Simulation summary

## NaCl in I4/mmm
PET-OMat-S (machine-learned potential) results
volume: 23.1 Å3/atom
measured: NaCl (Fm-3m): volume = 22.42 Å³/atom (295 K, diffraction)

## SrCo2Ge2 (101) in I4/mmm, 3.7 Å thin film
GGA-PBEsol results
theoretical bandgap energy: 0.00 eV

## NaLiSc2Te4 in P4/mmm
RPBE results
density of states N(E) averaged over approximately EF ± 0.4 eV: 0.223 states/eV per atom

## ZnGeN2 in R-3m, neutral Ge vacancy, 28-atom cell, from the pure elements
MACE-MPA-0 (machine-learned potential) results
E_form: 2.48 eV

## ZnSiCS in R3m
HSE06@PBE results
theoretical smallest direct gap: 3.117 eV

## ZrMoTe8 (100) in P422, 6.6 Å thin film
GGA-PBE results
workfunction: 4.49 eV

## TiPtSi2 in Pmc21
PET-OMat-S (machine-learned potential) results
bulk modulus: 137 GPa

## ordered GaTe0.5Se0.5 in P63mc, sheet, layer count 1
PET-MAD-S 1.6+D3(BJ) (machine-learned potential) results
cleaving energy: 0.29 J m-2

## RhCuAg2 in Cmmm
PET-OMat-S (machine-learned potential) results
volume: 15.4 Å3/atom

## B2 VFe
GGA-PBEsol results
net magnetization: 0.39 Bohr magnetons per atom
measured: net moment = 0.41 μB/atom (roughly)

## Cs4BaNa7 in P-3m1
GGA-PBEsol results
volume: 54.0 Å3/atom

## PtCuTeS in I-4m2
GGA-PBEsol results
density of states N(E) averaged over approximately EF ± 0.4 eV: 0.516 states/eV per atom

## InGaNAs, (11-20) film, thickness: approx. 7 Å, indexing: ordered cell
GGA-PBE results
a-axis length: 6.431 Å
unit cell dimension b: 6.952 Å
mean NN distance: 2.175 Å
geometric thickness (center to center of the outermost atoms): 6.958 Å

## Hf3CN2 in P-3m1, B substituting for N (B_N), 25% B doping
r²SCAN results
density of states N(E) averaged over approximately EF ± 0.4 eV: 0.261 states/eV per atom

## HfC in I4/mmm, F substituting for C, under +1% of biaxial strain in the (001) plane, 1 in 16
GGA-PBEsol results
remark: doubtful
ΔE_sub: -3.01 eV

## FeCoNi in P3m1
PET-OMat-S (machine-learned potential) results
elastic stiffness c44: 41.28 GPa
polycrystalline Poisson's ratio ν (Hill average): 0.349
polycrystalline longitudinal elastic wave velocity vl: 5.296 km/s
aggregate shear-wave velocity VS: 2.552 km/s
θD from elastic constants: 382.9 K
measured: FeCoNi (alloy, Fm-3m): Poisson's ratio = 0.34 (isotropic average from single-crystal sound velocities)

## BaLiTeF (100) in P4/nmm, 8.9 Å thin film
PBE0@PBE results
electron affinity: 1.40 eV

## 3C-SiC in F-43m, neutral C vacancy (V_C), cell size N_atoms = 32
GGA-PBEsol results
remark: doubtful: the cell isn't fully relaxed
net spin magnetization integrated over the cell: 1.506 Bohr magnetons
largest local spin magnetic moment μ_spin: 0.089 Bohr magnetons

## TlTaS3 (010) in Pnma, 7.1 Å thin film
GGA-PBE results
E_vac − E_VBM: 5.99 eV

## Cu3Au-type MnPt3
GGA-PBEsol results
a-axis length: 3.873 Å
calculated density: 18.30 g cm⁻³
mean NN distance: 2.739 Å
shortest nearest-neighbor distance: 2.739 Å
measured: a = 3.89 Å (Cu3Au type, X-ray diffraction)

## fluorite-type LuH2
revPBE+D3(BJ) results
density of states N(E) averaged over approximately EF ± 0.2 eV: 0.194 states/eV per atom
Fermi velocity averaged over the Fermi surface: 7.208 10⁵ m/s

## TiS2 in P42/mnm
GGA-PBEsol results
E_f: -1.24 eV atom⁻¹
measured: TiS2 (α, P-3m1): formation enthalpy = -97.3 kcal/mol (298 K)

## TiRuO4 in I41md
MACE-MPA-0 (machine-learned potential) results
elastic stiffness c44: 85.99 GPa
polycrystalline Poisson's ratio ν (Hill average): 0.346
polycrystalline longitudinal elastic wave velocity vl: 7.664 km/s
aggregate shear-wave velocity VS: 3.723 km/s
θD from elastic constants: 562.6 K

## GaSe in P-6m2, sheet, 2 layers
r²SCAN+D3(BJ) results
theoretical bandgap energy: 1.99 eV
measured: GaSe (trilayer, P-6m2): band gap = 2.3 eV (few layers, film, 3 layers, scanning tunnelling spectroscopy)

## IrPtPd2Si4 in Pm, neutral interstitial O atom (O_i), cell size N_atoms = 32
vdW-DF2 results
density of states N(E) averaged over approximately EF ± 0.4 eV: 0.211 states/eV per atom

## GaAlNP in P3m1
SevenNet-l3i5 (machine-learned potential) results
E_f: -0.56 eV atom⁻¹

## GaAl2PAs2 (11-20) in P3m1, 4.0 Å thin film
r²SCAN results
theoretical bandgap energy: 2.21 eV

## Zn3GeO4 in R3m, neutral Ge vacancy (V_Ge), 32-atom supercell, referenced to the pure elements
rev-vdW-DF2 results
E_form: 0.21 eV

## NiSi (010) in Pmmn, 8.1 Å thin film
DFT-LDA results
theoretical bandgap energy: 0.00 eV
measured: bulk NiSi (Pnma): band gap = 0 eV (metallic, no gap)

## HfZrO4 in Pmmn, (010) surface, 7.2 Å film
GGA-PBE results
specific surface energy: 0.92 J m-2

## 2H-AgInO2, Ge substituting for In (Ge_In), 1 of 8 replaced
GGA-PBE results
a-axis length: 3.306 Å
unit-cell parameter c: 12.77 Å
avg. dopant–NN distance (6 neighbors): 2.004 Å
lattice volume change on a per-atom basis: -1.691 %

## D019 WCo3 (0001) in P63/mmc, 6.1 Å thin film
AM05 results
net magnetization: 0.39 Bohr magnetons per atom